CaY₂TiO₆ (R3, #146) by HSE06 hybrid DFT → calculated direct band gap 5.363 eV
Cu₂In₂SeSTe₂ (C2, #5) by r2SCAN+D3(BJ)-ATM → calculated direct band gap 0.247 eV
WTeO₆ (R3̄, #148) by r2SCAN meta-GGA → calculated direct band gap 2.885 eV
Al₃P₂Sb (I4̄m2, #119), +2% [001] uniaxial strain by QSGW → calculated direct band gap 2.204 eV
ScLu₂AlO₆ (C2/m, #12) by SG4 → calculated direct band gap 3.812 eV
Fr₆Se₂IBr (P6̄m2, #187), -1% equibiaxial strain in (0001) by HSE06 hybrid DFT → calculated direct band gap 2.223 eV
CaBi₂ZrO₆ (R3, #146), at a pressure of 6 GPa by r2SCAN0 → calculated direct band gap 5.359 eV
MgZn₅S₂Se₄ (Cm, #8) by r2SCAN meta-GGA → calculated direct band gap 2.167 eV
CdAl₄P₄Te (R3m, #160), at the lattice parameters of CdAl₄P₄Se by HSE06 hybrid DFT → calculated direct band gap 1.712 eV
Co₂NiSi₃P₆ (C2, #5) by HSE06 hybrid DFT (remark: doubtful) → calculated direct band gap 0.552 eV
ordered Sn₀.₂₅Si₀.₇₅ (Pmmn, #59), -4.5% [010] uniaxial strain, lateral dimensions fixed by mBJ → calculated direct band gap 0.766 eV
Ge₂N₂O (Cmc2₁, #36), +2% [010] uniaxial strain, lateral dimensions fixed by BLYP → calculated direct band gap 2.196 eV
Bi2Te2O7 (C2/m), +2% uniaxial strain along [100], other dimensions held by TASK → calculated direct band gap 4.194 eV
In3Ga4P6As (R3m) by HSE06 hybrid DFT → calculated direct band gap 1.520 eV
Pb₃Sn₃Se₂Te₄ (C2/m, #12) by HSE06 hybrid DFT → calculated direct band gap 0.460 eV
CsRbLi₂Se₂ (P4mm, #99), at the lattice parameters of CsRbLi₂S₂ by DD-RSH-CAM → calculated direct band gap 4.209 eV
TlHfS₂Cl (P2₁/m, #11), +1.5% [010] uniaxial strain by HISS → calculated direct band gap 2.606 eV
KBC (P6₃/mmc, #194) by HSEsol → calculated direct band gap 1.575 eV, median photon energy of the optical transitions 3.567 eV
Bi₃SbS₃Te₃ (Pm, #6) by HSE06+D3(BJ) → calculated direct band gap 0.584 eV
KAlS₃ (Cmc2₁, #36), at the lattice parameters of KTlS₃ by HSE06 hybrid DFT → calculated direct band gap 1.667 eV
FrCs2I3Cl6 (C2/m) by DFT (PBEsol) → calculated direct band gap 2.197 eV
BaCO3 (C2/m) by HISS+SOC → calculated direct band gap 6.943 eV
In₃Ga₂Al₂As₇ (I4̄m2, #119) by TM (remark: doubtful: the cell isn't fully relaxed) → calculated direct band gap 0.691 eV
CsBrI₂ (R3̄m, #166) by DFT-LDA → calculated direct band gap 1.607 eV
Rb2SCl6 (Fm-3m), +1% uniaxial strain along [111], other dimensions held by B1WC → calculated direct band gap 3.274 eV
wurtzite aluminum nitride, -2.4% equibiaxial strain in (112̄0) by vdW-DF2 → calculated direct band gap 4.435 eV; vs experiment: unstrained AlN (wurtzite, P63mc): band gap 6.2 eV (300 K, direct)
Na₂ThP₂ (P3̄m1, #164) by DFT (PBEsol) → calculated direct band gap 1.544 eV
CaZnOTe (P63mc) by HSE06 hybrid DFT → calculated direct band gap 2.555 eV
HfPtSSe₃ (P3m1, #156), +4.5% equibiaxial strain in (0001), other strain components zero by HSE06+D3 → calculated direct band gap 1.497 eV, ΔE vs. the undeformed cell 48.11 meV atom⁻¹, half-trace of the in-plane stress tensor (compression negative) 6.930 GPa
tetragonal silicon disulfide (I4̄2d, #122), +0.8% equibiaxial strain in (110) by M06 → calculated direct band gap 5.131 eV
In3AlP4 (R3m), +0.75% shear strain between [11-20] and [0001] by DFT (PBEsol) → calculated direct band gap 0.988 eV; vs experiment: In3AlP4 (alloy, P63mc): band gap 2.05 eV (nanostructure, 300 K, cathodoluminescence)
Cs4ZnSb2 (R-3m) by B1WC → calculated direct band gap 1.943 eV